Computed values

Calculations on V_{Ge} (q = 0) (next to 4 Si) in Ge3Si7C2 (P3m1, trigonal) (periodic cell with 48 atoms) with SCAN yield a near-Fermi-level density of states (DOS, window half-width ≈ 0.4 eV) of 0.153 states/eV per atom.
Calculations on the (110) surface of NaO (Cmce) (6.4 Å film) with N12-SX (remark: doubtful: it includes the strain energy of another functional's geometry) yield a surface formation energy of 0.6 J/m^2.
Calculations on V_{O} (q = 0) (5-fold site) in Ba2LuBiO6 (C2/m, monoclinic) (periodic cell with 30 atoms) with r2SCAN (remark: doubtful: the cell, or its vacuum, may be too small for this result) yield a calculated largest gap near E_F of 1.647 eV and a calculated energy separation between the highest filled and lowest empty states of 1.647 eV.
Calculations on Os_{Ru} in Ba2MgRuO6 (Fm-3m, cubic) (1 out of 4) with HISS (remark: not the ground state) yield a net spin magnetic moment per cell of 8 μ_B and a maximum atom-resolved spin moment of 1.778 μ_B.
Calculations on Re_{Zn} in spinel ZnGa2O4 (Fd-3m, cubic) (1 out of 4) with r2SCAN yield a substitution energy E_sub of 7.3 eV.
Calculations on V_{Ru} (q = 0) (next to 9 Al, 4 Ni and 1 Ru) in Ru3NiAl6 (Amm2, orthorhombic) (30-atom host supercell, chemical potentials taken from the elemental phases) with PBEsol yield a formation enthalpy of 1.5 eV.
With GAM, we obtain for AgInSe2O8 (C2/m) a ΔE_f of -0.7 eV/atom.
Calculations on a (100) slab of Mg4CuZn (I422, tetragonal) (film thickness 9.8 Å) with HSE12s yield a work function φ of 3.6 eV.
With rev-vdW-DF2, we obtain for Mo_{Se} (q = 0) (site 3 of 5) in Mo4S2Se5Te (P3m1, trigonal) (periodic cell with 36 atoms) (remark: doubtful: the moment doesn't fit the electron count, so bands are partly filled on this k-mesh) a net spin magnetic moment per cell of 1.546 μ_B and a maximum atom-resolved spin moment of 0.746 μ_B.
With SCAN, we obtain for Ni_{Rh} (q = 0) in Nb6RhNi (Pm-3, cubic) (32-atom host supercell, chemical potentials taken from the elemental phases) (remark: doubtful: it includes the strain energy of another functional's geometry) a formation enthalpy of 1.2 eV.
Calculations on a (010) slab of Co2Pt2Cu (Imm2, orthorhombic) (film thickness 3.6 Å) with GAM yield a near-Fermi-level density of states (DOS, window half-width ≈ 0.2 eV) of 1.248 states/eV per atom, a spin polarization near E_F of -74.28 % and a maximum atom-resolved spin moment of 2.111 μ_B.
Calculations on ZrCuSiAs (P4/nmm, tetragonal) with r2SCAN yield a mean atomic volume of 16 A^3/atom.
With r2SCAN, we obtain for a neutral Sn vacancy (site 2 of 2) in MgPb2Sn2Se5 (Imm2) (30-atom cell, from the pure elements) a formation enthalpy of 0.7 eV.
With HSE12s, we obtain for the (11-20) surface of ScHfP2 (R-3m) (12.9 Å film) a calculated VBM–CBM gap of 0.0 eV.
Calculations on a (100) slab of ScSeS (P-1, triclinic) (film thickness 14.9 Å) with HSE06 yield a calculated VBM–CBM gap of 1.6 eV.
With PBEsol, we obtain for Hf4PtCu (P2/m, monoclinic) a near-Fermi-level density of states (DOS, window half-width ≈ 0.4 eV) of 0.638 states/eV per atom.
Experiment gives Pd (fcc, Fm-3m) a mean surface energy of 2.1 J/m². Calculations on a (311) slab of face-centered cubic Pd (film thickness 10.5 Å) with r2SCAN yield a surface formation energy of 1.8 J/m^2.
With SCAN+rVV10, we obtain for a sheet of Mg2SeI2 (P-3m1) (1 layer) a ΔE_f of -1.4 eV/atom.
With HSE06, we obtain for a (010) slab of In3Ga2P2As3 (Cm, monoclinic) (film thickness 6.2 Å) a calculated VBM–CBM gap of 1.0 eV.
With SevenNet-0 (machine-learned potential), we obtain for S_{Se} in Y2Ga2Se (R-3m, rhombohedral) (1 out of 7) a substitution energy E_sub of -0.3 eV.
With r²SCAN+D4, we obtain for CsRb3Br4F4 (Amm2) a hole eff. mass (directional harmonic avg.) of 2.300 m0 and an alloy formation enthalpy from the I4/mmm parent compounds RbBrF and CsBrF of 6.743 meV atom⁻¹.
With PET-OMat-S (machine-learned potential), we obtain for Ti3CrRu4 (P4/mmm, tetragonal) (remark: without LO-TO splitting) a highest optical phonon frequency at Γ of 349 1/cm.
Experimentally, undoped CaMoO4 (tetragonal scheelite, I41/a) has a band gap of 3.79 eV (powder, UV-vis diffuse reflectance). With vdW-DF-cx, we obtain for Na_{Ca} (site 1 of 2) in CaMoO4 (C2/m, monoclinic) (1 out of 4) a calculated largest gap near E_F of 3.731 eV and a calculated energy separation between the highest filled and lowest empty states of 0.000 eV.
With HSEsol, we obtain for a (001) slab of CsHg2GaTe4 (I222, orthorhombic) (film thickness 9.4 Å) an EA of 3.5 eV.
Calculations on SrLa2Mg3Pd6Hg3 (F222) with mBEEF yield a near-Fermi-level density of states (DOS, window half-width ≈ 0.4 eV) of 0.471 states/eV per atom.
Calculations on Sr3CaCd4P6 (Cm, monoclinic) with PBEsol yield a hole eff. mass (directional harmonic avg.) of 0.302 m0 and an alloy formation enthalpy from the C2/m parent compounds Sr2Cd2P3 and Ca2Cd2P3 of 8.446 meV atom⁻¹.
With r2SCAN, we obtain for AgIn6Bi (P4/mmm, tetragonal) a cell parameter a of 4.876 Å, a lattice parameter c of 8.699 Å, a D_calc of 8.075 g/cm^3, a mean NN distance of 3.212 Å and a mean interatomic distance between silver and its 12 nearest neighbouring atoms of 3.252 Å.
With PBEsol, we obtain for B_{i} (q = 0) in Zr4CuC2 (Cmcm, orthorhombic) (28-atom host supercell, chemical potentials taken from the elemental phases) a formation enthalpy of 0.8 eV.
Calculations on V_{Rh} (q = 0) (site 2 of 4) in Sr3CaRh8 (Cm, monoclinic) (36-atom host supercell, chemical potentials taken from the elemental phases) with r2SCAN yield a formation enthalpy of 1.1 eV.
With HSE06, we obtain for a (001) slab of Ag4Cu3 (C2/m, monoclinic) (film thickness 15.1 Å) a calculated VBM–CBM gap of 0.0 eV.
In the lab, MgZnO2 (alloy, P63mc) shows a band gap of 4.5 eV (film). With DD-RSH-CAM, we obtain for MgZnO2 (Pmm2, orthorhombic) a calculated largest gap near E_F of 5.333 eV and a calculated energy separation between the highest filled and lowest empty states of 5.333 eV.
With HSE06, we obtain for BaSrBiCl (Cm, monoclinic) an electron effective mass m* of 0.23 m0.